Computed values

NiPtIr₂Si₄ in Pm; PBE; density of states within about 0.2 eV of the Fermi level: 0.182 states/eV per atom
WTaSSe₃ in P3m1, ε_biax = +1.5% in the (0001) plane; PBE; calculated band gap: 0.00 eV
orthorhombic NiGe in Pnma, ε_biax = -3.6% in the (001) plane; WC; calculated band gap: 0.00 eV
CaMg2N2 in P-3m1; PBEsol; hole mass (harmonic mean over directions): 0.456 m_e; shear modulus (Hill average): 77.68 GPa; Young's modulus (Hill average): 187.9 GPa; elastic constant C11: 223.4 GPa; elastic constant C12: 66.58 GPa
Al₂Ga₃InSb₆ in P3m1; LDA; formation energy: -0.15 eV per atom
GaAlN₂ in P3m1, -0.5% [11̄00] uniaxial strain; PBE; lattice constant a: 3.162 Å; lattice constant c: 5.147 Å; density: 4.633 g/cm³; mean distance to the nearest neighbour: 1.920 Å; shortest distance from N to its first shell of neighbours: 1.908 Å; longest distance from N to its first shell of neighbours: 1.982 Å
cubic CsPbF3 in Pm-3m; WC; calculated smallest direct gap: 2.881 eV
Sn₃Cd₃Cu₂O₈ in P4mm; PBE+D3(BJ); density: 6.960 g/cm³; mean distance to the nearest neighbour: 2.141 Å; lattice constant a: 3.856 Å; lattice constant c: 15.22 Å; mean distance from the Cu site to its 4 nearest neighbours: 1.959 Å
RuTiBa₂O₆ in P4/mmm; PBE; density: 6.640 g/cm³; mean distance to the nearest neighbour: 2.166 Å; lattice constant a: 4.007 Å; lattice constant c: 8.092 Å; mean distance from the Ru site to its 6 nearest neighbours: 2.021 Å
PbFe₄Si₃ in R3; MACE-MPA-0 (machine-learned potential); bulk modulus: 141 GPa
Ga₂BaH₂ in P3̄m1; vdW-DF-cx; volume: 17.1 Å³ per atom [measured: volume = 17.40 Å³/atom (diffraction)]
Au₅HI₄ in I4/mmm; HSE03; calculated smallest direct gap: 0.615 eV